DFT results

formula, symmetry, case, theory, remark, result, lab value
SnTe, R-3m, on the lattice of GeTe, GGA-PBEsol, doubtful, density of states within about 0.2 eV of the Fermi level 0.118 states/eV per atom, -
CaMnO2, C2/m, -2.4% biaxial strain in the (001) plane, DFT-LDA, -, net moment 0.0 μB/atom, -
Ba3ZnCrO6, No. 167, -, PBE+U, -, largest spin moment on one atom 2.040 μB, -
1T-tantalum diselenide, No. 164, "biaxial ε∥ = -0.75%, (0001) plane", DFT-LDA, -, volume 20 Å³/atom, unstrained TaSe2 (P63/mmc): volume = 21.58 Å³/atom (diffraction)
InGaSe2Te, No. 160, -, PET-OMat-S (machine-learned potential), doubtful: it includes the strain energy of another functional's geometry, energy of formation -0.3 eV/atom, -
CaPbTi2O6, Pmm2, -, HSE06 hybrid DFT, -, calculated band gap 3.9 eV, -
W4Hf3Si5, No. 8, -, optB88-vdW, -, density of states within about 0.4 eV of the Fermi level 0.507 states/eV per atom, -
Ge2SSe, P21/m, -, HSE06@PBE, "doubtful: the step to a band edge, which was taken from another method's bands, may not hold here", calculated band gap 1.4 eV, "Ge2SSe (alloy, Pnma): band gap = 1.28 eV (optical absorption)"